Pb2HgSn2Te5 (#99), (001) biaxial strain, ε = -1% / DFT-PBEsol (remark: doubtful: the k-mesh, or the interpolation on it, may be too coarse) / density of states within about 0.2 eV of the Fermi energy 0.299 states/eV per atom / E(ε) − E(0) 2.180 meV/atom / average of the two in-plane principal stresses (tension taken as positive) -1.106 GPa
ScTiTaO6 (#102), in the unit cell of AlTiTaO6 / DFT-HSE06 / theoretical direct band gap 4.228 eV
Cd3SeTe2 (#44) / MACE-MPA-0 (machine-learned potential) / ΔH_f -0.53 eV atom⁻¹
Fe3Ni2 (#12) / DFT-PBE / magnetic moment 1.81 μB per atom [experimental value: Fe0.6Ni0.4 (alloy, Fm-3m): saturation moment per atom = 1.8 μB (experimental value quoted from Swartzendruber et al.)]
VB2 (#194), at a pressure of 8 GPa / PET-OMat-S (machine-learned potential) / volume 8.1 Å³/atom [experimental value: VB2 (P6/mmm) at ambient pressure: volume = 7.93 Å³/atom (295 K, diffraction)]
HfPt2SSe5, sheet / DFT-r2SCAN (remark: doubtful) / EA 4.81 eV
TaNb2CN2 (C2) / DFT-PBEsol / theoretical band gap 0.00 eV
Fe6Co6PtNi (P4mm), at 8 GPa / DFT-PBEsol / density of states within about 0.4 eV of the Fermi energy 0.914 states/eV per atom / spin polarisation near the Fermi level -59.47 % / highest spin moment of any atom 2.708 Bohr magnetons
TaPt3S2Se6 (#6), (010) biaxial strain, ε = +1% / PBE+D3(BJ) / density of states within about 0.4 eV of the Fermi energy 0.249 states/eV per atom / E(ε) − E(0) 1.345 meV/atom / average of the two in-plane principal stresses (tension taken as positive) 1.049 GPa
ZrTaVSi6 (P2), +0.75% uniaxial strain along [010] / DFT-r2SCAN / volume 14.6 Å³/atom
LaMnAu2 (P4/mmm) / revPBE / density of states within about 0.2 eV of the Fermi energy 0.644 states/eV per atom / average band velocity magnitude at E_F 4.452 10⁵ m/s / spin polarisation near the Fermi level -21.51 % / highest spin moment of any atom 3.922 Bohr magnetons
K2NaAsCl6 (#225), at a pressure of 4 GPa / DFT-PBE / m_h* (harmonic average over directions) 2.019 m_0
Sn5Ge3O8 (#8), at a pressure of 1.5 GPa / rev-vdW-DF2 / theoretical band gap 1.25 eV
cubic BaTiO3, -0.5% uniaxial deformation along [110] / rigid-ion Morse (force field) / volume 12.8 Å³/atom [experimental value: unstrained BaTiO3 (Pm-3m): volume = 12.89 Å³/atom (diffraction)]
ZrWCB (#160), under +0.75% shear between [0001] and [1-100] / DFT-PBE / average distance from each atom to its closest neighbor 2.247 Å / distance from tungsten to the closest atom in its first coordination shell 2.211 Å / maximum first-shell bond length around tungsten 2.250 Å
cubic SrTiO3 (Pm-3m), +0.8% biaxial strain in the (001) plane / DFT-PBEsol / volume 11.9 Å³/atom [experimental value: unstrained SrTiO3 (Pm-3m): volume = 11.85 Å³/atom (diffraction)]
cubic PbHfO3 (#221) / LAK / volume 14.3 Å³/atom [experimental value: PbHfO3 (Pbam): volume = 14.12 Å³/atom (diffraction)]
InGaAl2Se6 (#8) / GLLB-SC / m_e* 0.31 m_0
B2 CoGa, +3% (110) biaxial strain, out-of-plane dimension fixed / SevenNet-0 (machine-learned potential) / min. optical phonon freq. at Γ (imag. as negative) 137.5 cm⁻¹
GeSSe (Cc) / HSE06+D3(BJ) / theoretical band gap 2.81 eV
ScSbSe2Te, sheet / DFT (LDA) (remark: doubtful) / ionisation energy 4.73 eV
VMoS2Te2 (#187) / DFT (LDA) / density of states within about 0.2 eV of the Fermi energy 0.639 states/eV per atom / highest spin moment of any atom 0.000 Bohr magnetons
Al4MgZnO8 (F-43m), -2% biaxial strain in the (111) plane / HSE06@PBE / theoretical direct band gap 6.309 eV
MoIr2Si6 (#164), at a pressure of 5 GPa / MACE-MPA-0 (machine-learned potential) / volume 15.1 Å³/atom